Computed values

Q: What does MACE-MPA-0 (machine-learned potential) give for BaIn<sub>2</sub>O<sub>2</sub> (space group I4<sub>1</sub>/amd) (on the lattice of BaAu2O2) (remark: without LO-TO splitting)?
A: The maximum zone-center phonon frequency (no LO-TO splitting) is 471 cm^-1.

Q: What does DFT (r2SCAN) give for trigonal BaSi<sub>2</sub> (space group P-3m1) (-0.75% biaxial strain in the (11-20) plane)?
A: The a is 4.038 Å, the cell length c is 5.338 Å, the mass density is 4.238 g/cm³, the mean nearest-neighbour distance is 2.714 Å, the min. Si–1NN distance is 2.426 Å and the longest Si bond length in the first coordination shell is 2.437 Å.
In the lab, BaSi2 (high-pressure form, EuGe2 type, P-3m1) shows a density of 4.26 g/cm³. In the lab, unstrained BaSi2 (P-3m1) shows a = 4.047, c = 5.33 Å (diffraction).

Q: What does DFT-PBEsol give for InGa<sub>2</sub>N<sub>2</sub>As (space group Imm2) (-0.75% biaxial strain in the (001) plane)?
A: The softest optical mode frequency at q = 0 (negative if unstable) is 61.07 cm^-1.

Task: estimate the rev-vdW-DF2 result for AuCN (space group P6mm) (remark: without LO-TO splitting).
Answer: maximum zone-center phonon frequency (no LO-TO splitting) 2248 cm^-1
As measured, it has a highest zone-centre phonon of 2236 cm⁻¹ (powder, infrared spectroscopy).

Q: What does r2SCAN+rVV10 give for Sr<sub>2</sub>Cr<sub>3</sub>As<sub>2</sub>O<sub>2</sub> (space group I-4m2) (at 12 GPa)?
A: The density of states N(E) averaged over approximately E<sub>F</sub> ± 0.2 eV is 0.223 states/eV per atom, the spin polarisation of the electronic states near the Fermi level is 2.55 % and the largest on-site spin moment is 3.128 μB.
Measurements on Sr2Cr3As2O2 (I4/mmm) at ambient pressure find an ordered moment of 3.1 μB (for Cr, 4 K, neutron powder diffraction).

Q: What does DFT (r2SCAN) give for Ba2MgTeO6 (space group Fm-3m) (remark: doubtful)?
A: The hole effective mass (harmonic mean over directions) is 1.288 m₀.

Task: estimate the OFR2 result for MgHfN2 (space group R-3m) (-1.5% uniaxial strain along [0001], other dimensions held).
Answer: elastic strain energy 3.128 meV per atom and uniaxial normal stress (compression negative) -5.849 GPa

Q: What does DFT-PBEsol give for Cs<sub>2</sub>KZrOH<sub>5</sub> (space group I4mm) (-1% uniaxial strain along [100])?
A: The calculated direct gap E<sub>g</sub>,dir is 2.226 eV.

Q: What does PET-OMAD-S (machine-learned potential) give for LaRu<sub>2</sub>Cu<sub>2</sub>C (space group P4/mmm) (remark: without LO-TO splitting)?
A: The maximum zone-center phonon frequency (no LO-TO splitting) is 479 cm^-1.

Task: estimate the DFT (LDA) result for LiRhIn<sub>2</sub> (space group Fm-3m).
Answer: density of states N(E) averaged over approximately E<sub>F</sub> ± 0.2 eV 0.357 states/eV per atom and average v<sub>F</sub> 9.228 10⁵ m/s

Q: What does PET-MAD-S 1.6 (machine-learned potential) give for La<sub>2</sub>Zr<sub>2</sub>O<sub>5</sub>Te<sub>2</sub> (space group I4/mmm) (at 6 GPa) (remark: without LO-TO splitting)?
A: The maximum zone-center phonon frequency (no LO-TO splitting) is 833 cm^-1.

Task: estimate the hybrid DFT (HSE06) result for wurtzite CdO (space group P63mc) (+4.5% biaxial strain in the (10-10) plane, other dimensions held).
Answer: calculated direct gap E<sub>g</sub>,dir 1.016 eV, elastic strain energy 41.59 meV per atom and average in-plane stress (tensile positive) 8.337 GPa
Measurements on unstrained CdO (Fm-3m) find a smallest direct gap of 2.2 eV.

Task: estimate the DFT (r2SCAN) result for NaBaAgSnS<sub>4</sub> (space group I-4) (at 1 GPa).
Answer: softest optical mode frequency at q = 0 (negative if unstable) 33.52 cm^-1, mean electronic dielectric constant ε<sub>∞</sub> 5.149, mean long-wavelength refractive index 2.269 and optical birefringence (extraordinary minus ordinary) -0.102

Q: What does PET-OMat-S (machine-learned potential) give for Zn<sub>3</sub>Sc<sub>2</sub>O<sub>6</sub> (space group R3m)?
A: The volume is 12.6 Å3/atom.

Task: estimate the hybrid DFT (HSE06) result for BaHfSbP (space group Cm).
Answer: volume 28.2 Å3/atom

Q: What does PET-OMAD-S (machine-learned potential) give for MgLa<sub>2</sub>GeO<sub>6</sub> (space group R-3) (+3% uniaxial strain along [11-20])?
A: The elastic strain energy is 4.423 meV per atom and the uniaxial normal stress (compression negative) is 4.527 GPa.